First-principles data

In experiments on TaCo3 (Pm-3m), the volume is 12.36 Å³/atom (diffraction). According to GGA-PBE, L12 TaCo3 has a volume of 12.0 Å³/atom.
In experiments on BaTiO3 (tetragonal, P4mm), the smallest direct gap is 3.05 eV (single crystal, 298 K, from k^2 extrapolation, optical absorption edge). At the GW (G0W0 from LDA) level, rhombohedral barium titanium oxide [R3m, no. 160] shows a computed smallest direct gap of 4.304 eV.
At the PET-OMat-S (machine-learned potential) level, TiGeSi4N8 [I-4, no. 82] shows an elastic constant C44 of 152.3 GPa, a Poisson's ratio (Hill average) of 0.279, a longitudinal speed of sound in a polycrystal of 9.781 km/s, a transverse speed of sound in a polycrystal of 5.412 km/s and an elastic Debye temperature of 817.8 K.
According to HSE06, SnGe2O6 [C2, no. 5] (P1-ordered, unlike-pair fraction 33%) (remark: doubtful: it includes the strain energy of another functional's geometry) has an energy relative to the C2 order with 67% unlike pairs of 10.70 meV/atom.
According to GGA-PBEsol, wurtzite aluminium phosphide [P63mc, no. 186] has a hole mass (harmonic mean over directions) of 0.434 m_e.
According to r²SCAN, Ti6GaSb [P-6m2, no. 187] (at p = 10 GPa) has a change in volume of -6.550 %.
According to PET-MAD-S 1.6 (machine-learned potential), Sn3S2Se [P-3m1] (on the lattice of Pb3S2Se) has a bulk modulus of 39 GPa.
At the HSE06@PBE level, germanium(IV) nitride [I-43d, no. 220] ([110] axis strained uniaxially by +2.4%) shows a computed smallest direct gap of 3.129 eV.
According to r²SCAN, ScAl2B3N6 [P-6m2, no. 187] has a density of states within about 0.4 eV of the Fermi level of 0.108 states/eV per atom.
At the r2SCAN+rVV10 level, a free-standing 2D crystal of MoW3S2Se6 (+1% in-plane biaxial strain) shows a hole mass (harmonic mean over directions) of 0.456 m_e, an energy relative to the unstrained cell of 3.005 meV/atom and a mean in-plane stress, positive in tension of 1.581 N/m.
According to GGA-PBE, Cd2Mn2SeTe3 [P3m1, no. 156] ([1-100] axis strained uniaxially by +1.5%) has a volume of 25.7 Å³/atom.
At the GGA-PBEsol level, ScAlN2 [P3m1, no. 156] ([11-20] axis strained uniaxially by -2.4%) shows a mean transverse strain of 0.883 %.
According to GGA-PBE, Nb [Im-3m] has a density of states within about 0.2 eV of the Fermi level of 1.541 states/eV per atom and a mean Fermi velocity of 5.524 10⁵ m/s.
At the GGA-PBEsol level, TaNbBi2 [Imm2, no. 44] (remark: without LO-TO splitting) shows a top optical phonon of 214 cm-1.
As measured, CuScO2 (3-layer polytype, R-3m) at ambient pressure has a = 3.223, c = 17.071 Å (powder X-ray diffraction). According to GGA-PBE, delafossite copper scandium oxide [R-3m, no. 166] (at p = 6 GPa) has a lattice constant a of 3.165 Å, a lattice constant c of 17.60 Å, a density of 4.585 g/cm³ and a mean distance to the nearest neighbour of 1.990 Å.
According to GGA-PBEsol, InAlO3 [Pm-3m, no. 221] (at p = 8 GPa) has a volume of 9.6 Å³/atom.
Measurements on unstrained MoSe2 (P63/mmc) find a smallest direct gap of 1.55 eV (single crystal, 300 K, A exciton transition energy, exciton binding not added, piezoreflectance). At the rev-vdW-DF2 level, 3R-molybdenum diselenide (+1% (0001) biaxial strain) shows a computed smallest direct gap of 1.400 eV.
According to GGA-PBEsol, MnNiB2P2 [Pm, no. 6] has a density of states within about 0.2 eV of the Fermi level of 0.395 states/eV per atom, a spin polarisation near the Fermi level of -7.24 % and a largest spin moment on one atom of 1.518 μB.
At the GGA-PBE level, magnesium germanium nitride [R3m, no. 160] shows a mean electron mass of 0.15 m_e.
At the rSCAN level, SnSiGe2 [P3m1, no. 156] (P3m1-ordered, unlike-pair fraction 33%) (remark: doubtful: it includes the strain energy of another functional's geometry) shows an energy relative to the P3m1 order with 17% unlike pairs of 0.298 meV/atom.
According to GGA-PBEsol, GaAlBi2 [R3m] has a bulk modulus of 43 GPa.
At the LDA (VWN) level, PbRu3O8 [Cmmm, no. 65] shows a density of states within about 0.4 eV of the Fermi level of 0.610 states/eV per atom.
At the PET-MAD-S 1.6+D3(BJ) (machine-learned potential) level, GeC7 [P-43m, no. 215] (+0.5% (001) biaxial strain) shows a volume of 7.2 Å³/atom.
When Y2O3 (Ia-3) is measured, the formation enthalpy is -1906.7 kJ/mol. At the r²SCAN level, B-type yttrium(III) oxide (remark: doubtful: it includes the strain energy of another functional's geometry) shows an energy of formation of -3.85 eV/atom.